## Mg4VO5 [R-3m]
r2SCAN+U results
volume: 9.4 Å³ per atom

## orthorhombic AgZn3ScSe5 [Pmn21, No. 31]
r2SCAN+rVV10 results
volume: 22.3 Å³ per atom

## monoclinic BaCoInO4 [C2/c, No. 15]
r2SCAN+U results
volume: 14.2 Å³ per atom

## triclinic InNb3O6 [P-1, No. 2]
r²SCAN results
volume: 13.9 Å³ per atom

## monoclinic NaPdZn [P2/m, No. 10]
r²SCAN results
volume: 21.7 Å³ per atom

## thio-LISICON Li4GeS4
r2SCANh results
volume: 18.6 Å³ per atom
experiment: volume = 18.59 Å³/atom (diffraction)

## MnCo2Sn3 [Cmmm]
r²SCAN results
volume: 17.9 Å³ per atom

## Zr3MoN6 [Pna21]
r²SCAN results
volume: 13.3 Å³ per atom

## rhombohedral NiAl2SiO6 [R3, No. 146]
HSE06 results
volume: 8.5 Å³ per atom

## monoclinic Ag3PO4 [C2/c, No. 15], spin polarisation off
r2SCAN+rVV10 results
volume: 13.6 Å³ per atom
experiment: Ag3PO4 (P-43n): volume = 13.68 Å³/atom (diffraction)

## LaTiAs2 [P2/m]
r2SCAN+rVV10 results
volume: 22.9 Å³ per atom

## orthorhombic Ru3Se5F2 [Pca21, No. 29]
r2SCAN+rVV10 results
volume: 16.9 Å³ per atom